r2SCAN+rVV10 predicts that AgAlHg<sub>2</sub>S<sub>4</sub> (I-42m, #121) has a mean atomic volume of 23 Å³/atom.

r²SCAN predicts that N<sub>4</sub>NbTi<sub>4</sub> (I4/m, #87) has a mean atomic volume of 11 Å³/atom.

When Mg2SiO4 (Pnma) is measured, the volume is 10.37 Å³/atom (295 K, diffraction). HSE predicts that forsterite (dimagnesium silicate) (Pnma, #62) has a mean atomic volume of 10 Å³/atom.

r²SCAN predicts that GaMnSi (P4/nmm, #129) has a mean atomic volume of 14 Å³/atom.